Computed values

Q: What does MGGAC give for a two-dimensional (2D) nanosheet of alpha-Nb$_3$Br$_8$ (N = 2 layers)?
A: The density of states within about 0.2 eV of the Fermi level is 0.495 states/eV per atom.

Q: What does SevenNet-0 (machine-learned potential) give for the Sc$_6$IrCo$_5$ (010) surface (space group Cmmm) (d$_{slab}$ = 19.7 Å)?
A: The surface energy is 1.55 J/m2.

Task: estimate the hybrid DFT (HSE06) result for Fe2Ge (space group I4/mmm).
Answer: magnetic moment 1.91 μB/atom

Q: What does hybrid DFT (HSE06) give for $\mathrm{As_{Sb}}$ in Zr$_6$PtSb$_2$ (space group P31m) (on 1 of 12 sublattice sites)?
A: The density of states within about 0.4 eV of the Fermi level is 0.492 states/eV per atom.

Task: estimate the DFT-PBEsol result for a film, in (100) orientation, of Zr$_2$PtSi$_2$Ge (slab thickness of about 8 Å, indexed in the ordered cell, Ge atoms nearest the surface replaced with Sn).
Answer: density of states within about 0.2 eV of the Fermi level 0.547 states/eV per atom

Task: estimate the hybrid DFT (HSE06) result for $\mathrm{In_{Tl}}$ in KTlSe$_2$ (space group I4/mcm) (on 1 of 8 sublattice sites).
Answer: calculated widest gap near the Fermi level 1.982 eV and calculated gap between filled and empty levels 1.982 eV

Task: estimate the N12 result for the Y$_5$AuSe$_4$ (100) surface (space group I4/m) (d$_{slab}$ = 18.1 Å) (remark: doubtful: it includes the strain energy of another functional's geometry).
Answer: surface energy 0.89 J/m2

Q: What does SCAN+rVV10 give for $\mathrm{Mn_{Ir}}$ in NiAs-type IrSn (space group P6$_3$/mmc) (with 16.7% manganese)?
A: The density of states within about 0.4 eV of the Fermi level is 0.473 states/eV per atom, the spin polarisation near the Fermi level is -16.12 %, the net spin moment of the cell is 3.956 μB and the largest spin moment on one atom is 3.867 μB.

Task: estimate the hybrid DFT (HSE06) result for the Hf$_3$Ti$_2$In (010) surface (space group Cmmm) (d$_{slab}$ = 19.8 Å).
Answer: calculated band gap 0.00 eV

Task: estimate the SCAN result for Li2O (space group P42/mnm).
Answer: calculated smallest direct gap 4.125 eV

Task: estimate the HSE03 result for the (11-20) surface of BaSrPdAl (space group R3m) (8.8 Å film).
Answer: calculated band gap 0.00 eV

Q: What does BLYP give for IrCo$_2$Cu$_2$Al$_5$ (space group C2/m)?
A: The density of states within about 0.2 eV of the Fermi level is 0.447 states/eV per atom.

Task: estimate the hybrid DFT (HSE06) result for the (101) surface plane of powellite (CaMoO$_4$) (d$_{slab}$ = 9.5 Å).
Answer: calculated band gap 5.38 eV
In the lab, bulk CaMoO4 (tetragonal scheelite, I41/a) shows a band gap of 3.79 eV (powder, UV-vis diffuse reflectance).

Q: What does DFT (r2SCAN) give for the NiCu$_4$Al$_2$ (010) surface (space group Cm) (d$_{slab}$ = 8.9 Å)?
A: The work function is 4.58 eV.

Task: estimate the DFT (LDA) result for Mn substituting for Cu in Au3Cu (space group Pm-3m) (12.5% Mn).
Answer: density of states within about 0.4 eV of the Fermi level 0.344 states/eV per atom, spin polarisation near the Fermi level -10.75 %, net spin moment of the cell 4.601 μB and largest spin moment on one atom 4.066 μB

Q: What does r²SCAN+D4 give for Cu$_3$Al (space group P3m1)?
A: The density of states within about 0.2 eV of the Fermi level is 0.302 states/eV per atom.

Q: What does PET-OMat-S (machine-learned potential) give for a neutral Al-on-Sb antisite in Al6As5Sb (space group Pmm2) (72-atom cell, from the pure elements)?
A: The formation energy is 2.25 eV.

Q: What does HISS+SOC give for $\mathrm{Bi_{Si}}$ in La$_4$Si$_2$Sb (space group I$\bar{4}$2d) (on 1 of 8 sublattice sites)?
A: The density of states within about 0.4 eV of the Fermi level is 0.634 states/eV per atom.

Task: estimate the r²SCAN+D3(BJ) result for $\mathrm{Cd_{Ga}}$ in Ga$_2$Ti$_2$O$_7$ (space group P2$_1$/c) (on 1 of 8 sublattice sites).
Answer: net spin moment of the cell 1 μB and largest spin moment on one atom 0.698 μB

Task: estimate the r²SCAN-L result for YRh2Zn2 (space group P4/mbm).
Answer: calculated band gap 0.00 eV

Task: estimate the DFT (r2SCAN) result for Sr incorporated on the Rb sublattice (site 3 of 3) in Rb3KZn2Ge2 (space group Pm) (1 in 12).
Answer: substitution energy 0.02 eV

Task: estimate the DFT-PBEsol result for Ni substituting for Rh (next to 6 Al and 3 U) in URhAl (space group P-62m) (1 in 9).
Answer: lattice constant a 6.719 Å, lattice constant c 4.097 Å, mean distance from the doped site to its 9 nearest neighbours 2.650 Å and change in volume per atom -0.634 %

Q: What does DFT (r2SCAN) give for InSb (space group P3m1)?
A: The lattice constant a is 4.623 Å and the lattice constant c is 7.609 Å.

Task: estimate the DFT-PBEsol result for $\mathrm{He_{i}}^{0}$ in La$_3$RhIn$_3$Sn$_2$ (space group P31m) (pure-element reservoirs, 27-atom supercell).
Answer: formation energy 1.45 eV

Task: estimate the DFT-PBEsol result for the Hf$_6$GaP$_2$ (10$\bar{1}$0) surface (space group P$\bar{6}$2m) (d$_{slab}$ = 18.5 Å).
Answer: density of states within about 0.2 eV of the Fermi level 0.654 states/eV per atom

Task: estimate the r²SCAN+SOC result for the TiMo$_3$ (010) surface (space group Cmmm) (d$_{slab}$ = 11.2 Å).
Answer: work function 4.53 eV

Q: What does DFT-PBEsol give for the Nb$_2$AuC (11$\bar{2}$0) surface (space group R3m) (d$_{slab}$ = 6.2 Å)?
A: The calculated band gap is 0.00 eV.

Task: estimate the HISS result for the (10-11) surface of PdAu2Zn2 (space group R-3m) (10.8 Å film) (remark: doubtful: it includes the strain energy of another functional's geometry).
Answer: surface energy 1.25 J/m2

Task: estimate the hybrid DFT (HSE06) result for the Mg$_2$Zn$_3$SSe$_4$ (010) surface (space group Cm) (d$_{slab}$ = 4.0 Å).
Answer: calculated band gap 3.78 eV

Q: What does optPBE-vdW give for the (11-20) surface of Mg8Ag6Sn (space group R-3) (8.0 Å film) (remark: doubtful)?
A: The density of states within about 0.2 eV of the Fermi level is 0.358 states/eV per atom.

Q: What does DFT-PBEsol give for orthorhombic antiperovskite Ba$_3$GeO?
A: The calculated band gap is 0.22 eV.
Experimentally, Ba3GeO (Pnma) has an optical gap of 0.58 eV (at an unstated temperature, by diffuse reflectance, on a polycrystal).

Task: estimate the DFT-PBEsol result for VCo (space group Pm$\bar{3}$m).
Answer: lattice constant a 2.857 Å, density 7.827 g/cm³, mean distance to the nearest neighbour 2.474 Å and mean distance from Co to its 8 nearest neighbours 2.474 Å